Zr2FeSi2 (#12) was studied in r2SCAN+rVV10, where its near-Fermi-level density of states (DOS, window half-width ≈ 0.2 eV) equals 0.482 states/eV per atom.
Within vdW-DF2, BePb3S4 (#215) (lattice parameters set to BeCd3S4 values) is found to have a near-Fermi-level density of states (DOS, window half-width ≈ 0.2 eV) of 0.163 states/eV per atom.
When Li (Im-3m) is measured, the shear modulus is 4.3 GPa (bcc), the Young's modulus is 11.5 GPa (bcc), the C11 is 13.5 GPa (cubic, single crystal, 298 K, adiabatic) and the C12 is 11.3 GPa (single crystal). Within WC, Li (#229) is found to have a near-Fermi-level density of states (DOS, window half-width ≈ 0.2 eV) of 0.482 states/eV per atom, a mean Fermi velocity ⟨vF⟩ of 8.416 10⁵ m/s, a Hill-averaged shear modulus GH of 4.30 GPa, a Hill-averaged Young's modulus of 11.65 GPa, a stiffness matrix element C11 of 14.43 GPa and a stiffness matrix element C12 of 12.87 GPa.
TiP-type HfAs (P63/mmc) was studied in WC, where its near-Fermi-level density of states (DOS, window half-width ≈ 0.2 eV) equals 0.287 states/eV per atom.
YTiZrIr2 (#119) was studied in HSE03, where its near-Fermi-level density of states (DOS, window half-width ≈ 0.2 eV) equals 0.773 states/eV per atom.
Within hybrid DFT (HSE06), AgCu2Sb4 (#166) (remark: doubtful: it relaxed to a cell whose proportions differ from the given one's by over 8%) is found to have a near-Fermi-level density of states (DOS, window half-width ≈ 0.2 eV) of 0.408 states/eV per atom.
Within DFT-PBEsol, In5N2Sb3 (Imm2) (-1.6% uniaxial strain along [010]) is found to have a near-Fermi-level density of states (DOS, window half-width ≈ 0.2 eV) of 0.240 states/eV per atom, an E(ε) − E(0) of 2.069 meV per atom and a uniaxial stress (tension positive) of -1.560 GPa.
Cs2MoBr5I (#107) was studied in OFR2, where its near-Fermi-level density of states (DOS, window half-width ≈ 0.2 eV) equals 0.667 states/eV per atom, its spin polarisation of the electronic states near the Fermi level equals 100 % and its largest local spin magnetic moment μ_spin equals 1.712 μ_B.
Within DFT (LDA), BiGe6As (R3m) (remark: doubtful) is found to have a near-Fermi-level density of states (DOS, window half-width ≈ 0.2 eV) of 0.498 states/eV per atom.
FeCo8 (#139) (uniaxially strained by -1% along [110]) was studied in hybrid DFT (HSE06), where its near-Fermi-level density of states (DOS, window half-width ≈ 0.2 eV) equals 0.272 states/eV per atom, its spin polarisation of the electronic states near the Fermi level equals -30.41 % and its largest local spin magnetic moment μ_spin equals 3.261 μ_B.
Hf3Co3GeSi2 (P-6) (on the lattice of Ti3Co3GeSi2) was studied in DFT (r2SCAN), where its near-Fermi-level density of states (DOS, window half-width ≈ 0.2 eV) equals 0.550 states/eV per atom.
Within optB88-vdW, WSnS4 (#8) (lattice parameters set to WSnSe4 values) is found to have a near-Fermi-level density of states (DOS, window half-width ≈ 0.2 eV) of 0.406 states/eV per atom.
NiRhPdGa (#216) (-2% (001) biaxial strain) was studied in DFT-PBEsol, where its near-Fermi-level density of states (DOS, window half-width ≈ 0.2 eV) equals 1.149 states/eV per atom, its mean Fermi velocity ⟨vF⟩ equals 1.726 10⁵ m/s, its spin polarisation of the electronic states near the Fermi level equals -60.59 %, its largest local spin magnetic moment μ_spin equals 0.540 μ_B, its E_MCA (positive: easy axis, negative: easy plane) equals 0.020 meV per atom and its MCA energy density (+ easy axis, − easy plane) equals 0.243 MJ/m³.
Within DFT-PBEsol, LaNiRhSn2 (#129) is found to have a near-Fermi-level density of states (DOS, window half-width ≈ 0.2 eV) of 0.532 states/eV per atom.
K2N2Cl (#12) (uniaxially strained by +1.5% along [100]) was studied in DFT (LDA), where its near-Fermi-level density of states (DOS, window half-width ≈ 0.2 eV) equals 0.485 states/eV per atom, its E(ε) − E(0) equals 0.297 meV per atom and its uniaxial stress (tension positive) equals 0.257 GPa.
SrAg2Ga3 (#191) was studied in PBEsol+D3(BJ), where its near-Fermi-level density of states (DOS, window half-width ≈ 0.2 eV) equals 0.262 states/eV per atom.